First-principles data

With r²SCAN, we obtain for MgCuIn (space group F-43m) an average volume per atom of 20.0 Å³ per atom.

With r²SCAN, we obtain for Sc₄HfTiIn₆ (space group I4/mmm, tetragonal) (+0.75% isotropic strain within the (001) plane) an average volume per atom of 21.7 Å³ per atom.

With r²SCAN, we obtain for Al₂B₃N₅ (space group R3m, rhombohedral) (-1.5% isotropic strain within the (0001) plane) an average volume per atom of 7.5 Å³ per atom.

Calculations on Cs₂SeF₂Cl₄ (space group I4/mmm, tetragonal) ([110] axis strained uniaxially by +1.5%) with PET-MAD-S 1.6 (machine-learned potential) yield an average volume per atom of 28.9 Å³ per atom.

Measurements on K3NaW2O8 (C2/c) find a volume of 17.39 Å³/atom (293 K, diffraction). With r²SCAN, we obtain for K₃NaW₂O₈ (space group P3̄m1, trigonal) an average volume per atom of 17.1 Å³ per atom.

With r2SCAN+D4, we obtain for Cd₃Zn₄Se₇ (space group R3m, rhombohedral) (+1% isotropic strain within the (0001) plane) an average volume per atom of 25.3 Å³ per atom.

Calculations on SrCaLa₂Rh (space group P4/mmm, tetragonal) with r2SCAN+SOC yield an average volume per atom of 38.0 Å³ per atom.

With vdW-DF, we obtain for AsTaO4 (space group Cmc21) an average volume per atom of 14.1 Å³ per atom.

Calculations on In3Ga2N5 (space group Imm2) with r²SCAN yield an average volume per atom of 13.8 Å³ per atom.

As measured, ZnAs (Pbca) at ambient pressure has a volume of 19.46 Å³/atom (100 K, diffraction). With PET-OMat-S (machine-learned potential), we obtain for CdSb-type ZnAs (at a pressure of 16 GPa) an average volume per atom of 16.9 Å³ per atom.

Calculations on Ca₂PdAu (space group Amm2, orthorhombic) with GGA-PBEsol yield an average volume per atom of 23.6 Å³ per atom.

Calculations on In₂Ag₂SnSb (space group P4mm, tetragonal) with OFR2 yield an average volume per atom of 23.5 Å³ per atom.